TaWSi3C5 (P3m1); r²SCAN+rVV10; density of states within about 0.2 eV of the Fermi level 0.213 states/eV per atom
monoclinic NaLa2TaO6 (sodium lanthanum tantalum oxide) (P2_1/c), ε_biax = +0.8% in the (100) plane; PBEsol; energy relative to the unstrained cell 0.934 meV/atom; mean in-plane stress, positive in tension 1.585 GPa
orthorhombic Nb3Co4Ge4 (niobium cobalt germanide) (Immm); AM05 (remark: doubtful: it includes the strain energy of another functional's geometry); energy of formation -0.4 eV per atom
rock-salt plutonium antimonide, ε_biax = +2.25% in the (001) plane; LDA; density of states within about 0.2 eV of the Fermi level 4.869 states/eV per atom; mean Fermi velocity 0.588 10⁵ m/s; spin polarisation near the Fermi level 97.44 %; largest spin moment on one atom 4.814 μB; energy relative to the unstrained cell 17.13 meV/atom; mean in-plane stress, positive in tension 3.887 GPa [experimental value: PuSb (Fm-3m): ordered moment = 0.75 μB (for Pu, at a low temperature, by neutron diffraction, on a single crystal)]
MgMn4SeTe4 (R3m); r2SCAN; volume 31 Å³ per atom
hexagonal intermetallic Hf3IrPdIn3 (P-6), ε_biax = -1% in the (11-20) plane; r2SCAN; density of states within about 0.2 eV of the Fermi level 0.371 states/eV per atom; mean in-plane stress, positive in tension -2.054 GPa
tetragonal intermetallic VFe3 (I4/mmm); PBEsol (remark: doubtful); volume 11 Å³ per atom
Ta2W2Ir (I4/mmm); HSE06 (remark: without LO-TO splitting); top optical phonon 206 cm⁻¹